HSE06 hybrid DFT run on ordered Al1.5Ga0.5Se3 (No. 8), +1.5% biaxial strain parallel to (001) finished: calculated energy band gap = 3.08 eV
evGW@r2SCAN run on Ca3SiO (Imma), +2% uniaxial strain along [100] finished: calculated energy band gap = 0.89 eV [observed: unstrained Ca3SiO (Imma): band gap = 0.87 eV (powder, diffuse reflectance)]
HSE06+D3(BJ) run on Al2Cu2Se3Te (No. 6) (remark: doubtful) finished: calculated energy band gap = 0.63 eV
DFT (PBEsol) run on CdGeRb2Se4 (No. 82), sheared by +3% between the [100] and [001] axes finished: calculated energy band gap = 1.46 eV
HSE12 run on Sn2HfPbO6 (R3) finished: calculated energy band gap = 1.97 eV
PBEsol0 run on Al2AsIn4P3Sb2 (No. 146), -0.75% biaxial strain parallel to (10-10) finished: calculated energy band gap = 1.11 eV
HSE06 hybrid DFT run on HfNi4V (No. 59) finished: calculated energy band gap = 0.00 eV
HSE06 hybrid DFT run on InLu2NSc (No. 123) finished: calculated energy band gap = 0.00 eV
HSE06 hybrid DFT run on Be2Cd3STe4 (No. 8) finished: calculated energy band gap = 1.99 eV
r2SCAN meta-GGA run on Cd2Pb3Te5 (No. 166) finished: calculated energy band gap = 0.24 eV
SCAN+rVV10 run on MgSi2SrZn (No. 131) finished: calculated energy band gap = 0.00 eV
r2SCAN meta-GGA run on Al6MoRu2 (No. 69), ε_biax = +1% in the (001) plane, all other strains zero finished: calculated energy band gap = 0.00 eV
rev-vdW-DF2 run on Ca2I6Mn (No. 162), P = 1 GPa finished: calculated energy band gap = 1.58 eV
DFT (PBEsol) run on AgCaPdSn2 (No. 22), F222-ordered finished: calculated energy band gap = 0.00 eV
DSH run on Al2As8Ga5In (No. 5), P = 3 GPa finished: calculated energy band gap = 1.89 eV
rMS-RPBEl run on Au4GaY (No. 65) finished: calculated energy band gap = 0.00 eV
TASK run on cubic O2Sn (No. 205), sheared by +3.38% between the [110] and [001] axes finished: calculated energy band gap = 2.39 eV [observed: unstrained O2Sn (phase not stated): band gap = 3.6 eV (bulk, approximate)]
DFT-LDA run on Cl6PdS2 (No. 2) finished: calculated energy band gap = 1.32 eV
DFT-LDA run on HfTe6Ti2 (No. 162), +2.4% biaxial strain parallel to (0001) finished: calculated energy band gap = 0.00 eV
GW (G0W0@r2SCAN) run on MgMnSe2 (No. 115) finished: calculated energy band gap = 2.71 eV
SG4 run on P (No. 166) finished: calculated energy band gap = 2.30 eV [observed: P (black phosphorus): band gap = 0.3 eV (multilayer)]
HSE12s run on NiO3Zr (No. 148) finished: calculated energy band gap = 5.63 eV
DFT-LDA run on Mo2ReS8W, 2D slab, uniaxially strained by -2% along a shortest lattice vector finished: calculated energy band gap = 0.00 eV
HSEsol+SOC run on InRu4Sc5 (No. 123) finished: calculated energy band gap = 0.00 eV
HSE12s run on La3LuO9Y2 (No. 156), -2.25% biaxial strain parallel to (10-10) finished: calculated energy band gap = 5.06 eV
evGW0@r2SCAN run on Al2SSeTe (No. 8) finished: calculated energy band gap = 2.72 eV
r2SCAN+SOC run on Cl6CsV (No. 12) finished: calculated energy band gap = 0.98 eV
CAM-B3LYP run on Li2Rb2Te4Zr (No. 21) finished: calculated energy band gap = 5.01 eV
HSE06 hybrid DFT run on Co3IrNa4Te8 (No. 166), in the unit cell of Ag4Co3IrTe8 finished: calculated energy band gap = 0.34 eV
HSE06 hybrid DFT run on BaCdLaSrTe4 (No. 74), Imma-ordered, unlike-pair fraction 50% finished: calculated energy band gap = 0.00 eV
mTASK run on Pb5SnSe6 (P-3m1), +3% biaxial strain in the (11-20) plane finished: calculated energy band gap = 1.03 eV
DFT-LDA run on BNH2 (P43212), at 2 GPa finished: calculated energy band gap = 4.51 eV